First-principles data

## rhombohedral GeBi2Se4 (R-3m, no. 166)
rev-vdW-DF2 results
calculated density: 7.453 g/cm^3
avg. NN distance rNN: 2.814 Å

## rhombohedral aluminum oxide (Al2O3) (R-3, no. 148), ε_biax = +0.8% in the (0001) plane
PBEsol results
a-axis lattice constant: 4.871 Å
lattice constant c: 13.44 Å
calculated density: 3.678 g/cm^3
avg. NN distance rNN: 1.870 Å
min. O–1NN distance: 1.854 Å
longest O bond length in the first coordination shell: 2.025 Å
experiment: unstrained Al2O3 (phase not stated): density 4 g/cm³ (300 K)

## trigonal SbBP2 (P3m1, no. 156)
r2SCAN+D3(BJ) results
average DOS within approximately ±0.2 eV of the Fermi level: 0.336 states/eV per atom
Fermi velocity averaged over the Fermi surface: 7.246 10⁵ m/s

## monoclinic tin silicide (SnSi4) (C2/m, no. 12)
PET-OMat-S (machine-learned potential) results
volume per atom: 23.0 Å^3/atom

## hexagonal indium aluminum arsenide (InAlAs2) (P-6m2, no. 187)
r2SCAN results
remark: doubtful
average DOS within approximately ±0.2 eV of the Fermi level: 0.218 states/eV per atom

## rhombohedral scandium indium nitride (ScInN2) (R-3m, no. 166), (0001) in-plane biaxial strain of +2%, no out-of-plane cell relaxation
MACE-MPA-0 (machine-learned potential) results
lowest zone-center optical phonon frequency (negative if imaginary): 79.28 cm-1

## rhombohedral tin silicide (Sn2Si5) (R3m, no. 160)
PBE results
volume per atom: 24.5 Å^3/atom

## tungsten molybdenum oxide (WMoO6), two-dimensional crystal, uniaxial strain of +2.4% parallel to the shortest primitive vector
r2SCAN results
remark: doubtful
E_vac − E_CBM: 7.14 eV

## rhombohedral manganese tin titanium oxide (Mn2SnTiO6) (R3, no. 146)
SevenNet-0 (machine-learned potential) results
C44: 35.35 GPa
Poisson's ratio (Hill): 0.357
longitudinal sound velocity vl (polycrystalline): 6.182 km/s
transverse sound velocity vt of the polycrystalline aggregate: 2.914 km/s
Debye temperature from elastic constants: 427.3 K

## BiTe (P-3m1), +1.6% biaxial strain in the (0001) plane
PET-OMat-S+D3(BJ) (machine-learned potential) results
volume per atom: 34.2 Å^3/atom
experiment: unstrained BiTe (P-3m1): volume 33.94 Å³/atom (diffraction)

## tetragonal SmB5P (P4mm, no. 99), +3.6% [001] uniaxial strain
PBE results
volume per atom: 11.9 Å^3/atom

## monoclinic Zn2SSe (Cm, no. 8), ε_biax = +0.5% in the (100) plane
r2SCAN results
conduction-band effective mass: 0.16 m0

## hexagonal intermetallic InCu2 (P6/mmm, no. 191), in the LaCu2 lattice
PBE+SOC results
average DOS within approximately ±0.2 eV of the Fermi level: 0.410 states/eV per atom
Fermi velocity averaged over the Fermi surface: 9.457 10⁵ m/s

## WO3 (Pm-3m), -1% biaxial strain in the (001) plane
PBE results
calculated smallest direct gap: 1.696 eV
experiment: unstrained WO3 (P21/c): smallest direct gap 3.5 eV (direct optical gap, photoelectrochemical)

## monoclinic ZrTiSiGe (Pm, no. 6)
LDA results
volume per atom: 16.1 Å^3/atom

## tetragonal GeBiGaSe4 (I-4m2, no. 119)
PET-OMAD-S (machine-learned potential) results
remark: without LO-TO splitting
ω_max(Γ): 171 cm-1